As3N5 (space group C2/c), at 20 GPa; PBEsol+D3(BJ); computed minimum direct energy gap 1.336 eV
PtNiK4Se4 (space group Cm); evGW0@PBEsol; computed minimum direct energy gap 1.922 eV
GeSb4Se7 (space group P-3m1), +1% [1-100] uniaxial strain; hybrid DFT (HSE06); computed minimum direct energy gap 0.355 eV
C2H12Ga2N2 (space group P21/c); r2SCAN+D3(BJ); computed minimum direct energy gap 5.252 eV
Na5H4F (space group R-3m), under biaxial strain of +1% in the (0001) plane; hybrid DFT (HSE06); computed minimum direct energy gap 5.367 eV; strain energy E_s 0.416 meV atom⁻¹; average in-plane stress (tensile positive) 0.625 GPa
ordered Sn1.5Si1.5N4 (space group C2); GW (G₀W₀@r2SCAN); computed minimum direct energy gap 2.950 eV
AgCdF3 (space group Pm-3m); DFT (r2SCAN); computed minimum direct energy gap 2.821 eV
WLi6O6 (space group R-3), lattice parameters set to Li6UO6 values; DFT (r2SCAN); computed minimum direct energy gap 3.876 eV
ordered Mg0.5Cd0.5S0.5Se0.5 (space group R3m); hybrid DFT (HSE06); computed minimum direct energy gap 2.189 eV
Na2Li2MgZnTe4 (space group Cm), +2.4% uniaxial strain along [010]; r2SCAN+rVV10; computed minimum direct energy gap 1.546 eV
La2NOCl (space group P3m1), lattice parameters set to Ac2NOCl values; hybrid DFT (HSE06); computed minimum direct energy gap 3.490 eV
ZnTe (space group P6422); SG4; computed minimum direct energy gap 0.523 eV [experiment: ZnTe (zincblende, F-43m): band gap 2.28 eV (300 K)]
WBi2O6 (space group Aea2), under biaxial strain of -3% in the (001) plane; r2SCANh; computed minimum direct energy gap 3.224 eV
AlHg2NaS4 (space group I-42m); hybrid DFT (HSE06); computed minimum direct energy gap 2.080 eV
Pt3SnS8 (space group C2/m); hybrid DFT (HSE06); computed minimum direct energy gap 1.852 eV
MoY6O12 (space group R-3); DFT (LDA); computed minimum direct energy gap 2.545 eV
B6As5Sb (space group Cm); CAM-B3LYP; computed minimum direct energy gap 4.756 eV
ordered ZnGeAs0.5PSb0.5 (space group P1), lattice parameters set to Zn2Sn2AsP2Sb values; hybrid DFT (HSE06); computed minimum direct energy gap 0.640 eV
Bi2Se3 (space group Pccn); hybrid DFT (HSE06); computed minimum direct energy gap 1.795 eV [experiment: Bi2Se3 (trigonal layered, R-3m): band gap 0.2 eV (optical measurement)]
ordered MgS0.5Se0.25Te0.25 (space group P3m1), +2% (0001) biaxial strain, out-of-plane dimension fixed; GLLB-SC; computed minimum direct energy gap 3.309 eV
CuPN2 (space group I-42d), under biaxial strain of -0.8% in the (100) plane; QSGW; computed minimum direct energy gap 4.275 eV
CaS2C2O6F6 (space group R-3), under biaxial strain of -2.4% in the (0001) plane; HSE06+D3(BJ); computed minimum direct energy gap 8.995 eV
TiP2O6F2 (space group P-3); mBEEF; computed minimum direct energy gap 3.689 eV
RbSeO2F (space group P21/m), +1.6% biaxial strain in the (001) plane, other dimensions held; HSE03; computed minimum direct energy gap 4.976 eV